Simulation summary

According to HSE, RhAsTe (Pca21) has an average volume per atom of 19.5 Å³/atom.

At the PBE0-1/3 level, Pt4SeS3O16 (Imm2) shows an average volume per atom of 11.5 Å³/atom.

At the GGA-PBEsol level, ZnLi2Si (P63/mmc) shows an average volume per atom of 15.3 Å³/atom. In experiments on ZnLi2Si (P-3m1), the volume is 16.06 Å³/atom (diffraction).

At the HSE level, GaIn2P3 (C2/m) shows an average volume per atom of 19.3 Å³/atom.

According to r²SCAN, GeTaO3 (C2) has an average volume per atom of 15.7 Å³/atom.

At the PET-OMAD-S (machine-learned potential) level, Cu3SbTeSe3 (Cm) shows an average volume per atom of 23.3 Å³/atom.

At the r²SCAN level, Ag5Pt (P4/mmm) shows an average volume per atom of 16.8 Å³/atom.

According to SevenNet-0 (machine-learned potential), VTiO4 (Pmc21) has an average volume per atom of 16.9 Å³/atom.